Calculated properties

- β-Si3N4: r²SCAN mean atomic volume 10.4 Å^3/atom [lab value: volume 10.39 Å³/atom (200 K, diffraction)]
- Y2In2GaN5 (No. 12): SevenNet-0+D3(BJ) (machine-learned potential) mean atomic volume 12.7 Å^3/atom
- RhNiAs (No. 129): PBEsol mean atomic volume 12.9 Å^3/atom [lab value: volume 12.93 Å³/atom (diffraction)]
- Na2LiRh3O6 (No. 12): SevenNet-l3i5 (machine-learned potential) mean atomic volume 10.9 Å^3/atom
- NaCl-type LiBr: r²SCAN mean atomic volume 20.7 Å^3/atom [lab value: volume 20.81 Å³/atom (diffraction)]
- Cu2SeSO8 (No. 38): MACE-MPA-0 (machine-learned potential) mean atomic volume 12.5 Å^3/atom
- Sr4Zr3TiO12 (No. 229): SevenNet-0+D3(BJ) (machine-learned potential) mean atomic volume 13.9 Å^3/atom
- Na2Li4MnCl8 (No. 139): PBE mean atomic volume 20.7 Å^3/atom
- NbVC (P21/m): PBEsol mean atomic volume 12.3 Å^3/atom
- NbTaCo6 (No. 123): PBEsol mean atomic volume 11.6 Å^3/atom
- Si3GeO8 (P3m1): rigid-ion Morse (force field) mean atomic volume 17.9 Å^3/atom
- SrCaHgSn (I-4m2): r2SCAN+D3(BJ)-ATM+SOC mean atomic volume 29.5 Å^3/atom